Computed values

compound & symmetry & case & expt. & functional & remark & result \\
\hline
RhRu$_{3}$Sn$_{8}$ & P422 & under biaxial strain of +2% in the (100) plane & - & DFT (PBEsol) & - & calculated bandgap energy 0.00 eV \\
ZrGeO4 & I41/a & -0.8% biaxial strain in the (100) plane & unstrained ZrGeO4 (I41/a): volume 10.41 Å³/atom (diffraction) & PET-OMAD-S (machine-learned potential) & - & volume 10.3 Å^3/atom \\
C$_{2}$Ga$_{2}$NbZr$_{3}$ & P3m1 & - & - & r2SCAN meta-GGA & - & average DOS within approximately ±0.2 eV of the Fermi level 0.343 states/eV per atom \\
wurtzite cadmium(II) telluride & - & - & - & bond-order (force field) & - & lowest optical-branch frequency at the BZ center (negative for an imaginary mode) 46.51 1/cm \\
Sc3InN4 & Pmmm & +1.2% biaxial strain in the (010) plane & - & r2SCAN meta-GGA & - & volume 12.0 Å^3/atom \\
Sc3LuO6 & P3m1 & - & - & LAK & - & effective mass of electrons 1.09 m_e \\
Be$_{2}$Cl$_{3}$I & Cm & - & - & rVV10 & - & volume 25.7 Å^3/atom \\
Bi$_{4}$SbSc$_{5}$ & Immm & - & - & r2SCAN meta-GGA & - & ΔE$_{f}$ -0.91 eV atom⁻¹ \\
Cu$_{4}$Sn & I4/m & under biaxial strain of -1.6% in the (001) plane & - & HSE06 hybrid DFT & without LO-TO splitting & ω$_{max}$(Γ) 196 1/cm \\
As$_{2}$BiIn$_{4}$N & P3m1 & - & - & r2SCAN+SOC & - & average DOS within approximately ±0.2 eV of the Fermi level 0.111 states/eV per atom \\
ZrInSe & P4/nmm & - & - & DFT (PBEsol) & - & volume 21.1 Å^3/atom \\
NbTa$_{4}$V$_{2}$ & Cmmm & - & - & BLYP & doubtful: it includes the strain energy of another functional's geometry & E$_{mix}$ (ref. Ta$_{4}$V$_{3}$ and Ta$_{4}$Nb$_{3}$, both P6/mmm) 0.292 meV atom⁻¹ \\
AsB$_{4}$P$_{2}$Sb & P-4m2 & -3% [001] uniaxial strain & - & TM & - & volume 13.2 Å^3/atom \\
Ba$_{2}$O$_{3}$Sr & P-3m1 & - & - & DFT (PBEsol) & - & ΔE$_{f}$ -2.65 eV atom⁻¹ \\
TaW2MoP4 & Amm2 & - & - & HSE06 hybrid DFT & - & calculated bandgap energy 0.00 eV \\
AgGaS$_{4}$Sn & I-4 & - & - & DFT (PBEsol) & - & effective mass of electrons 0.20 m_e \\
BaGa$_{2}$H$_{6}$ & R3m & - & - & r2SCAN+D3(BJ) & - & ΔE$_{f}$ -0.16 eV atom⁻¹ \\
Al$_{2}$Co$_{2}$NiPt & P4mm & - & - & r2SCAN meta-GGA & - & volume 12.0 Å^3/atom \\
Ga$_{2}$In$_{3}$MgO$_{8}$ & Imm2 & - & - & r2SCAN meta-GGA & - & mass density 6.140 g/cc; mean nearest-neighbor separation 2.052 Å; a-axis lattice constant 6.113 Å; b 6.392 Å; c 8.807 Å; mean Ga–neighbor distance (4 nearest neighbors) 2.025 Å \\
NSSc$_{2}$ & R-3m & - & - & HSE06 hybrid DFT & - & average DOS within approximately ±0.2 eV of the Fermi level 0.277 states/eV per atom; average band velocity magnitude at E$_{F}$ 6.338 10⁵ m/s \\
CsRbHfCl6 & F-43m & - & - & r2SCAN+D3(BJ)-ATM & - & ε(0) 6.4 \\
BaP$_{4}$Pd$_{2}$ & I4/mmm & - & - & LAK & doubtful: it includes the strain energy of another functional's geometry & ΔE$_{f}$ -0.66 eV atom⁻¹ \\
lanthanum aluminum germanide & P-6m2 & - & LaAlGe (body-centred tetragonal, I41md): highest zone-centre phonon 353 cm⁻¹ (single crystal, 300 K, polarised Raman) & DFT (PBEsol) & without LO-TO splitting & ω$_{max}$(Γ) 347 1/cm \\
germanium ditelluride & Fdd2 & under biaxial strain of -1.5% in the (001) plane & - & DFT (PBEsol) & - & energy relative to the unstrained structure 1.704 meV atom⁻¹; mean in-plane stress σ$_{∥}$ (positive = tensile) -0.522 GPa \\